With HSE06, we obtain for a (11-20)-oriented CsMgTlCl6 surface (P312) (slab thickness = 6.6 Å) an E_vac − E_VBM of 8.06 eV.
With SG4, we obtain for the (001) surface of NaCdAs (Pnma) (12.0 Å film) a work function φ of 3.06 eV.
Calculations on TiAl3-type TaPd3 with TM yield a density of states N(E) averaged over approximately EF ± 0.4 eV of 0.395 states/eV per atom.
With HSEsol+SOC, we obtain for a (110)-oriented YPdNiIn surface (F-43m) (slab thickness = 7.0 Å) a work function φ of 3.70 eV.
With PBEsol, we obtain for tin substituting for gallium in Ga2AlAs3 (I-4m2) (-1.2% biaxial strain in the (001) plane, 1/10 doping) a lattice parameter a of 3.963 angstrom, a c-axis lattice parameter of 17.59 angstrom, an average nearest-neighbor distance at the 4-coordinate dopant site of 2.621 angstrom and a volumetric strain based on volume per atom of 1.652 %.
Calculations on a neutral W vacancy in Ba3WO5Cl2 (P21/m) (44-atom cell) with PBEsol (remark: doubtful: the cell isn't fully relaxed) yield a net magnetic moment of the simulation cell (spin only) of 2 μB and a highest spin moment of any atom of 0.474 μB.
Calculations on WPt3Cu2 (P4/mmm) with rMS-RPBEl (remark: doubtful: it includes the strain energy of another functional's geometry) yield a formation energy from the elements of -0.23 eV per atom.
With PBEsol, we obtain for a (110)-oriented MnFeCoPd surface (P4mm) (slab thickness = 7.7 Å) a net spin moment of 2.03 μB per atom.
Calculations on a (100)-oriented K3F2Br surface (Immm) (slab thickness = 6.4 Å) with PBEsol yield a calculated direct band gap of 3.255 eV.
With r²SCAN, we obtain for the (110) surface of Ba2Pt3 (Cmce) (7.3 Å film) a surface energy σ of 0.94 J/m².
Calculations on Tl2SeBr6 (I4/m) with r²SCAN yield a lattice parameter a of 7.286 angstrom and a c-axis lattice parameter of 10.77 angstrom.
Calculations on LiBa2AgP2 (P-6m2) with WC (remark: doubtful: it includes the strain energy of another functional's geometry) yield a formation energy from the elements of -0.86 eV per atom.
With PBEsol, we obtain for Ba2N2At (C2/c) a density of states N(E) averaged over approximately EF ± 0.2 eV of 0.459 states/eV per atom, a Voigt–Reuss–Hill shear modulus of 19.36 GPa, a VRH-averaged elastic modulus E of 49.26 GPa, a ν_VRH of 0.272, a polycrystalline longitudinal sound velocity of 3.122 km/s and a speed of sound (shear waves, polycrystal) of 1.747 km/s.
Calculations on a (110)-oriented YScRuAg surface (P4mm) (slab thickness = 4.7 Å) with r²SCAN yield an average nearest-neighbor distance of 2.662 angstrom, a slab thickness between the outermost nuclei of 2.602 angstrom and a shortest interatomic distance of 2.516 angstrom.
With MS-PBEl, we obtain for a (11-20) surface slab of aluminum diboride (roughly 8 Å in thickness, outermost Al sites occupied by Zr) a density of states N(E) averaged over approximately EF ± 0.2 eV of 0.320 states/eV per atom.
With r²SCAN, we obtain for a (010)-oriented sigma-nickel pyrophosphate surface (P21/c) (slab thickness = 4.9 Å) (remark: not the ground state) a surface energy σ of 0.77 J/m².
With PBEsol, we obtain for a (001) surface slab of MoIrAl (~11 Å thick ({10-10} of the parent hexagonal lattice)) a work function φ of 5.04 eV.
Calculations on a (100)-oriented iron platinum surface (C2/m) (slab thickness = 13.0 Å) with vdW-DF2 (remark: doubtful: it includes the strain energy of another functional's geometry) yield a surface energy σ of 1.31 J/m².
With PET-OMat-S (machine-learned potential), we obtain for TiWSi4 (C2/m) a bulk modulus K of 130 GPa.
With PBE0, we obtain for Cs3CuF6 (P-1) a calculated energy of the lowest unoccupied state relative to the highest occupied state of 4.503 eV and a highest spin moment of any atom of 1.212 μB.
With PBEsol, we obtain for Nb substituting for Fe (8-fold site) in Fe5Si3 (P63/mcm) (1 in 20) an energy of substitution of 1.89 eV.
With PBEsol, we obtain for LaRuNiGa2 (P4/nmm) a density of states N(E) averaged over approximately EF ± 0.2 eV of 0.815 states/eV per atom.
Calculations on WAl12 (Im-3) with v2-sregTM yield a density of states N(E) averaged over approximately EF ± 0.4 eV of 0.337 states/eV per atom.
With PBEsol+DMFT, we obtain for indium substituting for vanadium in Ti2VO6 (C222) (1/4 substitution) a largest persistent d-electron local moment in the paramagnet of 1.800 μB and a highest instantaneous on-site magnetic moment of the d electrons of 2.123 μB.
Calculations on a (111)-oriented cubic ceria surface (slab thickness = 6.2 Å) with r²SCAN+SOC yield an E_vac − E_VBM of 6.47 eV. When CeO2 (Fm-3m) is measured, the ionisation energy is 7.55 eV (film, (111) face, photoelectron spectroscopy).
Calculations on a (100)-oriented AlB2P2As surface (I-4m2) (slab thickness = 3.4 Å) with HSE12 yield an electron affinity χ of 3.50 eV.
With HSE06, we obtain for Ti substituting for V (site 2 of 4) in CaV4O10 (Pm) (1 in 8) (remark: doubtful: it includes the strain energy of another functional's geometry) an energy of substitution of -0.65 eV.
With r²SCAN+SOC, we obtain for the (100) surface of LaSnSe (P4/nmm) (8.4 Å film) a density of states N(E) averaged over approximately EF ± 0.2 eV of 0.328 states/eV per atom.
With SevenNet-0 (machine-learned potential), we obtain for CaNi2 (P63/mmc) an average volume per atom of 15.5 Å3/atom.
With HSE06, we obtain for InAl2BP4 (R3m) a calculated largest gap near EF of 0.889 eV and a calculated energy of the lowest unoccupied state relative to the highest occupied state of 0.889 eV.
Calculations on a (010)-oriented Cs4IrO4 surface (C2/m) (slab thickness = 6.7 Å) with LDA yield a highest spin moment of any atom of 1.494 μB.
Calculations on a (010) surface slab of AuAg4Sn (about 9 Å thick, orientation given in the ordered crystal's axes, with antimony in place of the outermost tin) with LDA (remark: doubtful) yield a density of states N(E) averaged over approximately EF ± 0.2 eV of 0.374 states/eV per atom.